Compound & Space group & System & Theory & Remark & Highest-frequency Γ mode without LO–TO splitting [cm-1] & observed \\
\hline
orthorhombic BN & Fmm2 & +2% uniaxial strain along [010] & GFN1-xTB (tight binding) & without LO-TO splitting & 1255 & unstrained BN (hexagonal, AA' stacking, P63/mmc): highest zone-centre phonon = 1367 cm⁻¹ (infrared spectroscopy) \\
tetragonal GeSi2 & I-4m2 & - & PET-OMAD-S (machine-learned potential) & without LO-TO splitting & 474 & - \\
tetragonal MgZnO2 & P4/mmm & +2% uniaxial strain along [100], other dimensions held & LDA & without LO-TO splitting & 512 & - \\
cubic Ti3Mo & Fm-3m & - & MACE-MPA-0 (machine-learned potential) & without LO-TO splitting & 236 & - \\
trigonal Ga4TeSeS2 & P3m1 & +1.6% biaxial strain in the (0001) plane, other dimensions held & PBE+D3(BJ) & without LO-TO splitting & 316 & - \\
orthorhombic SnPbGe2 & Pmm2 & -1.6% biaxial strain in the (100) plane & PET-OMAD-S (machine-learned potential) & without LO-TO splitting & 225 & - \\
GaSe & - & 2D slab & PBE & without LO-TO splitting & 294 & - \\
monoclinic Cd3Sc2SiO8 & Cm & - & SevenNet-0 (machine-learned potential) & without LO-TO splitting & 705 & - \\
chalcopyrite ZnGeAs2 & I-42d & +1% uniaxial strain along [001] & LDA & without LO-TO splitting & 277 & unstrained ZnGeAs2 (I-42d): highest zone-centre phonon = 276 cm⁻¹ (room-temperature micro-Raman) \\
hexagonal ScAl2N3 & P6_3mc & +1.12% shear strain between [1-100] and [11-20] & r2SCAN & without LO-TO splitting & 840 & - \\
orthorhombic Hf2VRu3Si3 & Amm2 & - & SevenNet-0 (machine-learned potential) & without LO-TO splitting & 430 & - \\
cubic perovskite BaZrO3 & - & - & LDA & without LO-TO splitting & 523 & highest zone-centre phonon = 516 cm⁻¹ (cubic perovskite, single crystal, infrared reflectivity with Kramers-Kronig analysis) \\
cubic Ba2TiSnO6 & Fm-3m & +2.4% biaxial strain in the (001) plane, other dimensions held & PBEsol & without LO-TO splitting & 699 & - \\
rock-salt SrTe & Fm-3m & +2.4% uniaxial strain along [001], other dimensions held & PBE & without LO-TO splitting & 112 & - \\
tetragonal ZrTa2 & I4/mmm & -3% uniaxial strain along [001] & PBEsol & without LO-TO splitting & 187 & - \\
monoclinic Hf8Si7Ge & C2/m & - & PET-MAD-S 1.6 (machine-learned potential) & doubtful: it relaxed to a cell whose proportions differ from the given one's by over 8%; without LO-TO splitting & 367 & - \\
monoclinic SnGe2SiO8 & P2/m & +1% biaxial strain in the (001) plane & PBEsol & without LO-TO splitting & 836 & - \\
tetragonal Cs2LiSbBr6 & P4/mmm & - & SevenNet-0 (machine-learned potential) & without LO-TO splitting & 187 & - \\
cubic RuCoAl2 & Fm-3m & - & r2SCAN & without LO-TO splitting & 361 & - \\
tetragonal AlCu & P4/mmm & +2.25% biaxial strain in the (001) plane & vdW-DF-cx & without LO-TO splitting & 269 & - \\
alpha-PbO2-type SnO2 & Pbcn & +2% biaxial strain in the (010) plane, other dimensions held & PBEsol & without LO-TO splitting & 672 & unstrained SnO2 (rutile, P42/mnm): highest zone-centre phonon = 779.2 cm⁻¹ (powder, Raman) \\
rock-salt LiCl & Fm-3m & +3% biaxial strain in the (110) plane & r2SCAN & without LO-TO splitting & 180 & LiCl (Fm-3m): highest zone-centre phonon = 201 cm⁻¹ (film, far-infrared transmission) \\
Au2Na3Ag3Se4 & Cm & - & MACE-MPA-0 (machine-learned potential) & without LO-TO splitting & 252 & - \\
hexagonal NbRh6Ge6 & P6/mmm & - & MACE-MPA-0 (machine-learned potential) & without LO-TO splitting & 300 & - \\